Simulation summary

La2RuN3 (Immm) by PBEsol (remark: the magnetic order is undecided) → net magnetic moment μ 0.0 μB/atom
TaH₂ (P6₃mc) by r²SCAN → ΔHf -0.1 eV atom⁻¹
WLiNaO₄ (Cmcm) by r²SCAN, of the electrons alone → refraction index 1.649, birefringence 0.065
HgSiF₆ (R-3) by r²SCAN → ε(0) 7
ordered Rb₀.₅Na₀.₅As (C222₁) by r²SCAN+rVV10 → cell volume per atom 30 Å3/atom
TiCoKO₄ (C2) by HSE06 → calculated Eg 4.0 eV
ScOCl (P4/nmm) by r²SCAN+rVV10, harmonic → min ω_opt(Γ) (r2SCAN, < 0 if imaginary) 65 1/cm, highest q = 0 phonon frequency from the analytic part of the r2SCAN dynamical matrix 630 1/cm, lowest r2SCAN vibrational frequency among modes that double the unit cell (negative for an imaginary mode) 30 1/cm, wavenumber of the largest imaginary mode at the r²SCAN level (written as negative, 0 if absent) 0 1/cm, max. phonon freq. (r2SCAN) 714 1/cm, average phonon frequency ⟨ω⟩ calculated with r2SCAN 302 1/cm
Mn₂ThSr₂As₄ (R-3m) by r²SCAN → maximum on-site magnetic moment 4.09 μB, saturation magnetization 0.00 T, magnetic energy difference ΔE = E_other − EFM (lowest-energy other order) -280 meV per magnetic atom
Bi2HfWO8 (C2) by r²SCAN → crystal density 6.53 g/cm³, energy relative to competing phases 163 meV atom⁻¹, cohesive energy per atom 5.64 eV atom⁻¹
Cs2HfS3 (Cmcm) by r²SCAN, of the electrons alone, at long wavelengths → birefringence 0.272, refraction index 2.010
BaIr2P2 (I4/mmm) by linear response in PBEsol → electron-phonon coupling constant λ 0.56
Be₂PdIr (Fm-3m) by PBEsol → λ × mean-squared phonon energy 207 meV², logarithmic average phonon frequency ω_log 24.6 meV
inverse spinel SnMg₂O₄ (Imma) by HSE06 → calculated Eg 4.5 eV
Cs₂NO₃Cl (Cm) by r²SCAN → ΔHf -1.4 eV atom⁻¹
NiLaAsN (P4/nmm) by a learned potential, Reuss's bound at 300 K, on a structure that the potential relaxed and DFT didn't → KR (300 K, MLIP) 136.8 GPa
SnLaLiSe₄ (Ama2) by HSE06 → calculated minimum vertical gap between the valence and conduction bands 2.51 eV
CuGaGe2N4 (I-4) by r²SCAN → calculated minimum vertical gap between the valence and conduction bands 0.69 eV
CdBr2 (Pnnm) by HSE06 → calculated minimum vertical gap between the valence and conduction bands 3.20 eV; vs expt.: CdBr2 (R-3m): band gap 4.5 eV
BaIrIn4 (Pmma) by PBEsol, quasi-harmonic to first order → average linear thermal expansion coefficient at room temperature (PBEsol) 15.3 ppm/°C, linear thermal expansivity α averaged from 300 K to 1000 K using the PBEsol functional 15.6 ppm/°C, Grüneisen γ (PBEsol, 300 K) 1.60, (∂P/∂T)_V at room temperature from PBEsol 2.63 MPa/K
In2TaBrF6 (P-3) by an independent-particle absorption spectrum (r²SCAN+rVV10, shifted to G0W0's gap) → constringence 21.3, difference in optical absorption threshold between polarizations 0.03 eV, linear absorption coefficient at a wavelength of 230 nm 14.52 per μm, birefringence (λ = 230 nm) 0.189, index of refraction at 230 nm 2.14, calculated optical absorption edge minus bandgap 0.00 eV
InMg₃Sb₃ (P6₃mc) by r²SCAN → cell volume per atom 29 Å3/atom
SiC (P6₃/mmc) by HSE06 → calculated minimum vertical gap between the valence and conduction bands 1.85 eV; vs expt.: SiC (cubic, F-43m): smallest direct gap 6.0 eV (300 K)
Ga₂MgTe₄ (I-4) by HSE06, on the structure from r²SCAN+rVV10 → ε∞ (HSE06) 7.42
Pd₂CaSi₂ (I4/mmm), (103) surface by r²SCAN → surface formation energy 1.1 J/m2
Li3DyCuAg3 (P4mm) by r²SCAN → cell volume per atom 17 Å3/atom
AlBe₃Pd₂Co₂ (P4/mmm) by r²SCAN → ΔHf -0.5 eV atom⁻¹
paraelectric LiNbO3 (R-3c) by HSE06 → calculated minimum vertical gap between the valence and conduction bands 4.12 eV, crystal density 4.67 g/cm³, energy relative to competing phases 32 meV atom⁻¹; vs expt.: LiNbO3 (R3c): smallest direct gap 3.8 eV (single crystal, optical absorption); LiNbO3 (trigonal 3m, R3c): density 4.64 g/cm³ (single crystal)
Pd₃NaH₂ (Cmmm) by isotropic Eliashberg theory in PBEsol → isotropic Eliashberg Tc 0.2 K
YLa₃Sb₂ (P-4m2) by r²SCAN → calculated Eg 0.0 eV
NaGaAs (P4/nmm) by r²SCAN → net magnetic moment μ 0.0 μB/atom
Mg₃SrSi (P4/nmm) by r²SCAN → ΔHf -0.2 eV atom⁻¹
SrHI (P4/nmm) by r²SCAN → cell volume per atom 27 Å3/atom; vs expt.: volume 26.91 Å³/atom (diffraction)